GaLaSe₂ (R-3m) by r²SCAN+rVV10 → formation energy -1.4 eV/atom
HfZnAl (Imma) by OFR2 → formation energy -0.4 eV/atom
Zr₄HfC₄ (C2/m) by r²SCAN → formation energy -1.0 eV/atom
YPd2B (P6222) by r²SCAN → formation energy -0.8 eV/atom
Ta₆BaO₁₆ (Amm2) by r²SCAN → formation energy -3.2 eV/atom
MnFe2Co3 (P-3m1) by r²SCAN → formation energy -0.2 eV/atom
Sr5Ca3Si4 (Pm) by LAK → formation energy -0.4 eV/atom
Ti₄H₅ (P-42m) by r²SCAN → formation energy -0.5 eV/atom
LuSb₃O₉ (P2₁/m) by r²SCAN+rVV10 → formation energy -2.0 eV/atom
HfZrO4 (P21) by HSE06 → formation energy -3.6 eV/atom
ScSr₂SbO₆ (P2₁/c) by r²SCAN → formation energy -3.0 eV/atom
Rb₂AsS₃ (P2₁/c) by r²SCAN → formation energy -0.9 eV/atom
Ca5Y3Mn3Ti5O24 (P1) by r²SCAN → formation energy -3.3 eV/atom
Ag3SiTe4 (I-42m) by r²SCAN+rVV10 → formation energy 0.0 eV/atom
Mn₃V₂Ti₃ (R3m) by r²SCAN → formation energy -0.1 eV/atom
FeCu₂I₄ (I-42m) by r²SCAN+U → formation energy -0.4 eV/atom
ZrHf₂N₄ (Cmcm) by HSE06 → formation energy -1.7 eV/atom
cesium metaphosphate (P2₁/c) by r²SCAN → formation energy -2.5 eV/atom; vs experimental value: formation enthalpy -1241 kJ/mol (298.15 K, National Bureau of Standards evaluation)
Mn₁₁Cu₇O₂₄ (P1) by r²SCAN+U → formation energy -1.6 eV/atom
sodium orthoantimonate (P2/c) by r²SCAN → formation energy -1.8 eV/atom; vs experimental value: Na3SbO4 (phase not stated): formation enthalpy -352 kcal/mol (298 K)
hexagonal ZrO (P-62m) by r²SCAN → formation energy -2.9 eV/atom
GaCuZr₄ (I422) by r²SCAN → formation energy -0.3 eV/atom
MnNi2 (I41/amd) by r²SCAN → formation energy -0.2 eV/atom
orthorhombic lanthanum scandate (Pnma) by r²SCAN → formation energy -3.8 eV/atom